First-principles data

DFT-r2SCAN run on Ta2AsP (space group P-6m2) (remark: doubtful) finished: intrinsic resistivity at 300 K = 23 μΩ cm
DFT-PBEsol run on kotulskite (palladium monotelluride), pressure: 2 GPa finished: intrinsic resistivity at 300 K = 21 μΩ cm [lab value: PdTe (NiAs-type hexagonal, P63/mmc) at ambient pressure: resistivity 61.7 μΩ cm (single crystal, 300 K, four-probe resistivity)]
DFT-r2SCAN run on AlMoTiW (space group F-43m) (remark: doubtful) finished: intrinsic resistivity at 300 K = 97 μΩ cm
DFT-PBEsol run on beta-molybdenum diboride (space group R-3m) finished: intrinsic resistivity at 300 K = 9 μΩ cm [lab value: MoB2 (phase not stated): resistivity 45 μΩ cm (293 K)]
DFT-r2SCAN run on bct indium finished: intrinsic resistivity at 300 K = 10 μΩ cm [lab value: resistivity 8.37 μΩ cm (body-centred tetragonal, 293 K)]
DFT-PBEsol run on WC-type NbN (space group P-6m2) (remark: doubtful) finished: intrinsic resistivity at 300 K = 30 μΩ cm [lab value: NbN (phase not stated): resistivity 78 μΩ cm]
DFT-PBEsol run on rock-salt lanthanum antimonide, under biaxial strain of -3% in the (001) plane (remark: doubtful) finished: intrinsic resistivity at 300 K = 33 μΩ cm
DFT-r2SCAN run on beta′-CuZn finished: intrinsic resistivity at 300 K = 4 μΩ cm [lab value: resistivity 6 μΩ cm (298 K)]